[GGA-PBEsol] RhTe₂ (space group Pnnm), +0.5% uniaxial strain along [010]: calculated energy gap = 0.00 eV [lab value: unstrained RhTe2 (Pa-3): band gap 0 eV (a metal, no gap)]
[MS2] Cd₃S₄Sn (space group Pm3̄m): calculated energy gap = 0.00 eV